Simulation summary

With GGA-PBEsol, we obtain for orthorhombic Y2Fe4Si3Ge (No. 38) a mean atomic volume of 14.7 Å3/atom.
Calculations on tetragonal Bi2O2Te (No. 139) with HSE03 yield a theoretical bandgap energy of 0.16 eV.
Calculations on triclinic AgMnInTe3 (No. 1) ((100) plane strained biaxially by +1.5%) with WC yield a largest local magnetic moment (spin contribution) of 4.191 μB.
Measurements on MgSiO3 (enstatite, Pbca) find a band gap of 8.8 eV (300 K, normal-incidence specular reflectance). Calculations on rhombohedral MgSiO3 (No. 161) with HSE yield a theoretical bandgap energy of 7.50 eV.
With MACE-MPA-0 (machine-learned potential), we obtain for orthorhombic NbRu3RhAl3 (No. 38) a mean atomic volume of 14.3 Å3/atom.
Calculations on orthorhombic VWIrPt (No. 47) with GGA-PBEsol yield an E_form of -0.42 eV atom⁻¹.
In experiments on unstrained TiO2 (I41/amd), the optical gap is 3.2 eV (the edge, not the first allowed direct transition, at room temperature, by optical absorption). Calculations on anatase TiO2 (I41/amd) (+1.5% uniaxial strain along [110], other dimensions held) with TASK yield a theoretical bandgap energy of 2.92 eV.
With HSE, we obtain for rhombohedral HgCu3S3Te (No. 160) (remark: doubtful: it includes the strain energy of another functional's geometry) an E_form of -0.06 eV atom⁻¹.
Calculations on trigonal AlBN2 (No. 156) with PBEsol+D3 yield a theoretical minimum direct energy gap of 5.223 eV.
Calculations on monoclinic Sc8Se7S5 (No. 5) with PET-MAD-S 1.6 (machine-learned potential) yield a K0 of 52 GPa.
Calculations on tetragonal TiHg (No. 129) with r²SCAN yield a density of 10.86 g cm⁻³, an average nearest-neighbor distance ⟨dNN⟩ of 2.894 Å, an a of 2.947 Å, a length of lattice vector c of 8.754 Å and an avg. NN distance at the Hg site (12 neighbors) of 3.062 Å.
Calculations on YCuSnSeS2 (Cc) with HSE (remark: doubtful: it includes the strain energy of another functional's geometry) yield an energy of mixing ΔE_mix (reference states: YCuSnS3 and YCuSnSe3, both in space group Ama2) of -3.824 meV atom⁻¹.